Simulation summary

Calculations on AlTaO4 (space group P-4m2) (at 4.5 GPa) with DFT (PBEsol) yield a volume of 9.6 Å³/atom. Measurements on AlTaO4 (C2/m) at ambient pressure find a volume of 11.73 Å³/atom (diffraction). With DFT (r2SCAN), we obtain for Hf3Ti2MoN6 (space group Pm) (-0.8% biaxial strain in the (010) plane) a volume of 10.6 Å³/atom. With DFT (PBE), we obtain for Bi₄Fe₃Y₃ (space group Fdd2) a volume of 24.1 Å³/atom. Calculations on PdCoFe₂ (space group P4/mmm) with DFT (PBEsol) yield a volume of 12.1 Å³/atom.